{"compound": "tetragonal PTO", "space_group": "P4mm, tetragonal", "method": "HSEsol", "calculated band gap [eV]": 3.2}
{"compound": "(110) Ca3BN3 surface", "space_group": "P4/mmm, tetragonal", "system": "7.6 Å film", "method": "DFT (PBE)", "calculated band gap [eV]": 0.9}
{"compound": "rhombohedral BiAlO3", "space_group": "R3c", "method": "HSE06@PBE", "calculated band gap [eV]": 4.2}
{"compound": "Na4TaSb3O12", "space_group": "P-1", "method": "HSE06@PBE", "calculated band gap [eV]": 3.4}
{"compound": "(11-20) InGa4Sb5 surface", "space_group": "R3m, rhombohedral", "system": "6.6 Å film", "method": "DFT (PBEsol)", "calculated band gap [eV]": 0.0}
{"compound": "M'-yttrium tantalate", "space_group": "P2/c, monoclinic", "experiment": "optical gap = 5.1 eV (at an unstated temperature, from absorption and luminescence, on a powder)", "method": "HSE06@PBE", "calculated band gap [eV]": 5.9}
{"compound": "Hf4PtS8Se2", "space_group": "Cm, monoclinic", "method": "PBE+D3(BJ)", "calculated band gap [eV]": 0.7}
{"compound": "AlN", "system": "(110) film, about 11 Å thick", "method": "rSCAN", "calculated band gap [eV]": 3.1}
{"compound": "4H-Ag", "space_group": "P63/mmc", "system": "(0001) surface, 16.5 Å film", "experiment": "bulk Ag (Fm-3m): band gap = 0 eV (a metal, no gap)", "method": "DFT (PBE)", "calculated band gap [eV]": 0.0}
{"compound": "Pb3SeTe2", "space_group": "Immm", "system": "(001) surface, 13.4 Å film", "method": "DFT (PBE)", "calculated band gap [eV]": 0.4}
{"compound": "ZnSiN2 (zinc silicon nitride)", "space_group": "R-3m, rhombohedral", "method": "HSE06@PBE", "calculated band gap [eV]": 3.6}
{"compound": "InAl3AsPSb2", "space_group": "Pmm2, orthorhombic", "method": "HSE06 hybrid DFT", "calculated band gap [eV]": 1.1}
{"compound": "stishovite (silicon dioxide)", "experiment": "optical gap = 8.75 eV (single crystal, 290 K, optical absorption threshold)", "method": "PBEsol+D3", "calculated band gap [eV]": 5.3}
{"compound": "In3GaAs4", "space_group": "Pm", "experiment": "In0.75Ga0.25As (alloy, F-43m): band gap = 0.57 eV (12 K, band-to-band photoluminescence peak)", "method": "DFT (PBEsol)", "calculated band gap [eV]": 0.0}
{"compound": "(010) Li2Ga surface", "space_group": "Cmcm, orthorhombic", "system": "9.4 Å film", "method": "DFT (PBEsol)", "calculated band gap [eV]": 0.0}
{"compound": "ε-HfH2", "space_group": "I4/mmm", "method": "PBE+SOC", "calculated band gap [eV]": 0.0}
{"compound": "cubic BTO", "experiment": "band gap = 3.41 eV (thermal gap from high-temperature equilibrium conductivity (above 600 C), conductivity minimum vs PO2)", "method": "GLLB-SC", "calculated band gap [eV]": 3.7}
{"compound": "cubic tin(II) telluride", "experiment": "band gap = 0.3 eV (NaCl type)", "method": "HSE06 hybrid DFT", "remark": "doubtful: the step to a band edge, which was taken from another method's bands, may not hold here", "calculated band gap [eV]": 0.0}
{"compound": "BeCdO2", "space_group": "Pmn21", "method": "HSE06@PBE", "calculated band gap [eV]": 2.3}
{"compound": "Mg2SnZnO4", "space_group": "Cmmm", "method": "HSE06 hybrid DFT", "calculated band gap [eV]": 0.7}
{"compound": "Al6As2PSb3", "space_group": "Cm, monoclinic", "method": "HSE06@PBE", "calculated band gap [eV]": 1.0}
{"compound": "HfTiO4 (hafnium titanate)", "space_group": "P2_1/m, monoclinic", "system": "(010) surface, 3.6 Å film", "experiment": "HfTiO4 (orthorhombic, Pbcn): optical gap = 3.42 eV (film, annealed, indirect allowed transition, XPS Hf:Ti 0.38:0.62, optical absorption)", "method": "HSEsol", "remark": "doubtful: the cells may differ in a second way, such as a distortion that only some of them made, so their differences needn't come from the stated change", "calculated band gap [eV]": 5.3}
{"compound": "MgPbO2", "space_group": "P4mm, tetragonal", "system": "2D sheet, 2 layers", "method": "HSE06@PBE", "calculated band gap [eV]": 3.4}
{"compound": "α-GeSe", "space_group": "Pnma", "system": "sheet, 2 layers", "experiment": "GeSe (Pnma): band gap = 1.26 eV (nanostructure, 4 layers, diffuse reflectance)", "method": "DFT-LDA", "calculated band gap [eV]": 1.0}